ordered PtIn0.2Al0.8 in P4/mmm, no. 123 by hybrid DFT (HSE06) → lowest q = 0 optical phonon frequency ν_opt (minus sign if imaginary) 18.47 cm⁻¹
Zn2Si in Fm-3m, no. 225 by vdW-DF3-opt1 → lowest q = 0 optical phonon frequency ν_opt (minus sign if imaginary) 134.6 cm⁻¹
Ra2CdSeO6 in Fm-3m, no. 225, in the Ra2ZnSeO6 lattice by hybrid DFT (HSE06) → lowest q = 0 optical phonon frequency ν_opt (minus sign if imaginary) 108.8 cm⁻¹
WCrSi2C4 in P3m1, no. 156, in the WMoSi2C4 lattice by DFT (r2SCAN) → lowest q = 0 optical phonon frequency ν_opt (minus sign if imaginary) 76.53 cm⁻¹
In6WO12 in R-3, no. 148, +3% (0001) biaxial strain by DFT-PBEsol → lowest q = 0 optical phonon frequency ν_opt (minus sign if imaginary) 66.17 cm⁻¹, average high-frequency dielectric constant 5.556, long-wavelength refractive index n∞ averaged over polarisation directions 2.357, refractive index difference ne − no -0.061
ZnHfO3 in R3c, no. 161, in the ZnTiO3 lattice by DFT (r2SCAN) → lowest q = 0 optical phonon frequency ν_opt (minus sign if imaginary) 128.1 cm⁻¹, average high-frequency dielectric constant 4.354, long-wavelength refractive index n∞ averaged over polarisation directions 2.087, refractive index difference ne − no -0.042
Fe2Ni in Fd-3m by DFT-PBEsol → lowest q = 0 optical phonon frequency ν_opt (minus sign if imaginary) 100.3 cm⁻¹
Pb2Sn2HgS5 in Cm, +1.5% biaxial strain in the (010) plane by hybrid DFT (HSE06) → lowest q = 0 optical phonon frequency ν_opt (minus sign if imaginary) 22.78 cm⁻¹
Ti4Fe in I4/m, no. 87 by hybrid DFT (HSE06) → lowest q = 0 optical phonon frequency ν_opt (minus sign if imaginary) -66.49 cm⁻¹
ordered Cd0.75Zn0.25O in P-43m, no. 215, +0.5% (110) biaxial strain by DFT (r2SCAN) → lowest q = 0 optical phonon frequency ν_opt (minus sign if imaginary) 75.02 cm⁻¹
Ba2InAuAs2 in P-6m2, no. 187, in the Ba2AgAuAs2 lattice by SevenNet-0 (machine-learned potential) → lowest q = 0 optical phonon frequency ν_opt (minus sign if imaginary) -72.73 cm⁻¹
2H-VS2 in P63/mmc by rVV10 → lowest q = 0 optical phonon frequency ν_opt (minus sign if imaginary) 28.91 cm⁻¹
ZrPt2 in I4/mmm by PET-OMat-S (machine-learned potential) → lowest q = 0 optical phonon frequency ν_opt (minus sign if imaginary) 81.58 cm⁻¹
Sc2HfS4 in Cmmm by DFT-PBEsol → lowest q = 0 optical phonon frequency ν_opt (minus sign if imaginary) 102.8 cm⁻¹, λ 0.545, electron mean free path (EMFP) at room temperature 4.266 nm
TaPd2In in P4/mmm, no. 123 by MACE-MPA-0 (machine-learned potential) → lowest q = 0 optical phonon frequency ν_opt (minus sign if imaginary) 78.24 cm⁻¹
ThTeF2 in Pmmn by SevenNet-0+D3(BJ) (machine-learned potential) → lowest q = 0 optical phonon frequency ν_opt (minus sign if imaginary) 64.76 cm⁻¹
Ga5AlSb6 in P31m, no. 157 by DFT (r2SCAN) → lowest q = 0 optical phonon frequency ν_opt (minus sign if imaginary) 43.96 cm⁻¹, average lattice thermal conductivity at room temperature 30.50 W m-1 K-1, κ_lat ⊥ c at room temperature 30.41 W m-1 K-1, lattice contribution to the c-axis thermal conductivity at room temperature 30.67 W m-1 K-1, isotopically pure lattice thermal conductivity κ_pure at room temperature, averaged over x, y and z 31.05 W m-1 K-1
MgSeO4 (magnesium selenate) in Pmn2_1, no. 31 by DFT (r2SCAN) → lowest q = 0 optical phonon frequency ν_opt (minus sign if imaginary) 123.6 cm⁻¹, average lattice thermal conductivity at room temperature 5.039 W m-1 K-1, isotopically pure lattice thermal conductivity κ_pure at room temperature, averaged over x, y and z 5.094 W m-1 K-1
PtCuAl in Imm2, no. 44 by EAM (force field) (remark: doubtful: it relaxed to a cell whose proportions differ from the given one's by over 8%) → lowest q = 0 optical phonon frequency ν_opt (minus sign if imaginary) 102.8 cm⁻¹
Au2AgAl in R-3m, no. 166 by DFT-PBEsol → lowest q = 0 optical phonon frequency ν_opt (minus sign if imaginary) 52.46 cm⁻¹, ρab (phonon-limited, 300 K) 8.606 μΩ cm, c-axis resistivity due to electron-phonon scattering at room temperature 7.672 μΩ cm, λ 0.277, electron mean free path (EMFP) at room temperature 18.75 nm
LiLaSe2 in R-3m by PBEsol+D3 → lowest q = 0 optical phonon frequency ν_opt (minus sign if imaginary) 132.1 cm⁻¹
ordered CdS0.75Se0.25 in P-4m2, no. 115 by r2SCAN+D3(BJ) → lowest q = 0 optical phonon frequency ν_opt (minus sign if imaginary) 38.96 cm⁻¹, average high-frequency dielectric constant 5.738, long-wavelength refractive index n∞ averaged over polarisation directions 2.396; vs experimental value: CdS0.75Se0.25 (alloy, P63mc): refractive index = 2.32 (film, transmission)
LiNbO3-type lithium metatantalate by r2SCAN+D3(BJ)-ATM → lowest q = 0 optical phonon frequency ν_opt (minus sign if imaginary) 146.1 cm⁻¹, average high-frequency dielectric constant 4.637, long-wavelength refractive index n∞ averaged over polarisation directions 2.153, refractive index difference ne − no 0.011; vs experimental value: electronic permittivity = 4.5 (single crystal, in the basal plane, 300 K, infrared reflectivity fit), refractive index = 2.18 (at 633 nm, zero field), size of the birefringence = 0.002 (stoichiometric, negative sign)
Re5Ga in Cmmm, no. 65, +3% (100) biaxial strain by hybrid DFT (HSE06) → lowest q = 0 optical phonon frequency ν_opt (minus sign if imaginary) -26.04 cm⁻¹
spinel CdIn2O4 in Fd-3m, -2% biaxial strain in the (110) plane by DFT (r2SCAN) → lowest q = 0 optical phonon frequency ν_opt (minus sign if imaginary) 79.42 cm⁻¹, average high-frequency dielectric constant 4.336, long-wavelength refractive index n∞ averaged over polarisation directions 2.082
Cd2ZnO3 in Cc, no. 9 by DFT (r2SCAN) → lowest q = 0 optical phonon frequency ν_opt (minus sign if imaginary) 50.85 cm⁻¹
MgCaO2 in R3m, at 4 GPa by DFT-PBEsol → lowest q = 0 optical phonon frequency ν_opt (minus sign if imaginary) 101.3 cm⁻¹, average high-frequency dielectric constant 3.337, long-wavelength refractive index n∞ averaged over polarisation directions 1.827, refractive index difference ne − no -0.048
XeF2 (xenon(II) fluoride) in I4/mmm, no. 139, 2 GPa by HSE06+D3 → lowest q = 0 optical phonon frequency ν_opt (minus sign if imaginary) 138.3 cm⁻¹
AuPbAsO4 in P-1, no. 2 by MACE-MPA-0 (machine-learned potential) (remark: doubtful: it relaxed to a cell whose proportions differ from the given one's by over 8%) → lowest q = 0 optical phonon frequency ν_opt (minus sign if imaginary) 45.62 cm⁻¹
AgP2 (silver diphosphide) in P2_1/c, no. 14, +2% (100) biaxial strain by DFT-PBEsol → lowest q = 0 optical phonon frequency ν_opt (minus sign if imaginary) 56.39 cm⁻¹, average lattice thermal conductivity at room temperature 1.327 W m-1 K-1, isotopically pure lattice thermal conductivity κ_pure at room temperature, averaged over x, y and z 1.329 W m-1 K-1; vs experimental value: unstrained AgP2 (P21/c): thermal conductivity = 1.2 W/(m K) (polycrystal, 295 K, less the electrons' part, lattice part of the measured thermal conductivity)
ZnInGaTe4 in I-4, no. 82 by hybrid DFT (HSE06) → lowest q = 0 optical phonon frequency ν_opt (minus sign if imaginary) 54.09 cm⁻¹
MnMoF6 in R-3, no. 148 by PET-OMat-S (machine-learned potential) → lowest q = 0 optical phonon frequency ν_opt (minus sign if imaginary) 63.42 cm⁻¹